With optB86b-vdW, we obtain for KO3Cl phase II (R3m) a calculated band gap of 5.16 eV. As measured, KO3Cl (P21/m) has a band gap of 8.0 eV (reflection and photoemission yield spectra). Calculations on a sheet of Sn3SSe5 with HSE06 hybrid DFT (remark: doubtful) yield an E_vac − E_CBM of 4.90 eV. Calculations on the (110) surface of CaGa2C2 (P2/m) (7.7 Å film) with PET-OMat-S (machine-learned potential) yield a surface energy σ of 0.33 J m-2. Calculations on a neutral tin monovacancy (V(Sn)) (site 1 of 2) in Sn5SiGe6 (P31m) (cell size N_atoms = 36) with r2SCAN meta-GGA yield a calculated energy of the lowest unoccupied state relative to the highest occupied state of 0.000 eV. Calculations on a sheet of Ge2BiSb3Te8 (Pm) (1 layer) with rev-vdW-DF2 (remark: doubtful) yield a VBM depth below vacuum of 4.74 eV. With DFT (PBEsol), we obtain for the (100) surface of AlTaO4 (C2/m) (5.8 Å film) an E_vac − E_CBM of 3.31 eV. With DFT (PBEsol), we obtain for rock-salt SnAs a lattice constant a of 5.714 angstrom. In experiments on it, a = 5.681 Å (NaCl type). With PBE+D3(BJ), we obtain for a neutral S-on-Te antisite (site 4 of 4) in MoSTe (P3m1) (36-atom cell) a calculated energy of the lowest unoccupied state relative to the highest occupied state of 0.000 eV. Calculations on ilmenite-type MgSiO3 (10-11) (3.9 Å thick film) with PBE+D3(BJ) yield an E_vac − E_CBM of 2.32 eV. Calculations on BaCd2Sb2 (10-11) (P-3m1) (7.3 Å thick film) with DFT-LDA yield an E_vac − E_CBM of 3.13 eV. With DFT (PBE), we obtain for ScInGaN3 (P21/m) a lattice constant a of 5.570 angstrom, a b-axis lattice constant of 3.203 angstrom, a c of 7.718 angstrom, a crystallographic density Dx of 6.549 g/cc, a mean nearest-neighbour distance of 2.205 angstrom and a lattice angle β of the conventional cell of 90.04 degrees. Calculations on In4TeSe2S (Cm) with HSE06@PBE yield a calculated band gap of 1.01 eV. Calculations on MgCu4Sn (F-43m) with DFT (PBE) yield a N(E) within ~0.4 eV of EF of 0.158 states/eV per atom. With DFT (PBE), we obtain for a thin film exposing the (100) face of TiAl3 (ca. 10 Å thick) a lattice constant a of 3.846 angstrom, a b-axis lattice constant of 8.613 angstrom, a mean nearest-neighbour distance of 2.722 angstrom and a thickness excluding van der Waals radii of 7.798 angstrom. With DFT (PBEsol), we obtain for rock-salt YSb (110) (8.7 Å thick film) a mean nearest-neighbour distance of 3.000 angstrom, an extent of the slab's atomic coordinates along the surface normal of 6.838 angstrom and a shortest interatomic distance d_min of 2.943 angstrom. With r2SCAN meta-GGA, we obtain for the (110) surface of B2 YIr (Pm-3m) (9.6 Å film) (remark: doubtful) a WF of 3.74 eV.